According to r²SCAN, Al2GaP3 (Cc) has a volume per atom of 20.5 A^3/atom. According to HSE, RaCu4Se3 (Cmcm) has a calculated band gap E_g of 0.79 eV. According to r²SCAN, Al4HgMg3Se10 (C2) has a formation energy per atom of -1.09 eV/atom. According to r²SCAN, CdTi2N (C2/m) has an elastic shear modulus of 86 GPa and a Young's modulus of 213 GPa. According to r²SCAN, a H interstitial defect in Al6Gd5LaO18 (P21/m) has a change in cell volume induced by one extra hydrogen atom of 5.4 Å³ and a change in the cell's net magnetic moment due to a single hydrogen interstitial of 0.08 μ_B. At the r²SCAN, of the electrons alone, at long wavelengths level, Ba5Sr2O9 (I4/mmm) shows a birefringence magnitude of 0.062 and an optical index n of 1.918. According to r²SCAN+rVV10, Al7Ir4Ru8Cs2Ge3Si2 (P4mm) has a density of 8.47 g/cm³, a formation energy ΔE_cp relative to the most competing phases of 165 meV atom⁻¹, a cohesive energy (E_coh) of 5.68 eV/atom and an electronic DOS g(E_F) of 0.58 per eV per atom. At the r²SCAN level, CaAl3 (Cmcm) shows a magnetic moment of 0.00 μB per atom. According to HSE, ZrTl4S4 (P-421c) has a calculated E_g (direct) of 2.46 eV. At the r²SCAN level, the Al19Cu6Se32(001) surface (P-42m) shows a work function Φ of 5.13 eV. In the lab, GdAlO3 (Pnma) shows a volume of 10.38 Å³/atom (295 K, diffraction). According to r²SCAN, GdAlO3 (R-3c) has a volume per atom of 10.3 A^3/atom. At the r²SCAN level, AlRu4Si3 (P4/mmm) shows an elastic shear modulus of 127 GPa and a Young's modulus of 328 GPa. According to r²SCAN, the Pt7Ge(213) surface (I-42m) has an E_surf of 1.58 J/m². As measured, SnS (Pnma) has a band gap of 1.01 eV (powder, diffuse reflectance spectroscopy). According to HSE, α-SnS (Pnma) has a calculated band gap E_g of 1.12 eV. At the rev-vdW-DF2 level, PtSeI (Pmmn) shows a volume per atom of 26.9 A^3/atom. According to r²SCAN, TaMnMg4N6 (C2/m) has a site magnetic moment (max.) of 2.66 μ_B, a J_s of 0.20 T, a spin polarization ratio at the Fermi energy (absolute value) of 66 % and an energy of the lowest non-ferromagnetic order relative to the ferromagnetic state of 8 meV per magnetic atom. At the r²SCAN level, the Zn12Mg17(211) surface (I-43m) shows an E_surf of 0.84 J/m². According to r²SCAN, Ga6Ba16O (C2) has a volume per atom of 42.4 A^3/atom. According to r²SCAN, Ca3Sr2Si2N6 (C2/m) has an elastic shear modulus of 44 GPa and a Young's modulus of 115 GPa. At the r²SCAN level, the ReVSi4(102) surface (P21/m) shows an E_surf of 2.14 J/m². At the r²SCAN+rVV10 level, RbAsSeS5 (Pmn21) (spin polarisation off) shows a calculated E_g (direct) of 2.09 eV. According to r²SCAN, the YLiO2(0001) surface (R-3m) (same facet, different termination) (remark: may be polar) has an E_surf of 2.26 J/m². According to HSE, Ga2MgN2 (P63/mmc) has a calculated band gap E_g of 2.52 eV. According to r²SCAN+rVV10, Al5Ir4Ba (P4/nmm) (remark: the magnetic order is undecided) has a site magnetic moment (max.) of 0.08 μ_B, a J_s of 0.02 T and a spin polarization ratio at the Fermi energy (absolute value) of 1 %.